Benchmark for hexagonal MnPtGa

Net moment
- calculated, r²SCAN+rVV10: 1.348 μB/atom
- calculated, DFT (PBE): 0 μB/atom
- calculated, DFT (PBEsol): 1.145 μB/atom
- calculated, r²SCANh: 1.417 μB/atom
- calculated, B3LYP: 1.417 μB/atom
- calculated, HSE06+D3: 1.417 μB/atom
- calculated, r²SCAN+D4: 1.35 μB/atom
- calculated, AM05: 1.225 μB/atom
- calculated, DFT-LDA: 1.144 μB/atom
- calculated, optB88-vdW: 1.175 μB/atom
- calculated, LAK: 1.367 μB/atom
- calculated, HSE06 hybrid DFT: 1.39 μB/atom
- calculated, r2SCAN meta-GGA: 1.357 μB/atom
- calculated, PBE0: 1.457 μB/atom
- measured: 1.1 μB/atom (saturated by a field of about 0.5 T along c, from 2 to 50 K, by magnetometry, on a single crystal)
- measured: 1.05 μB (saturation moment per atom, Ni2In type, powder, magnetometry)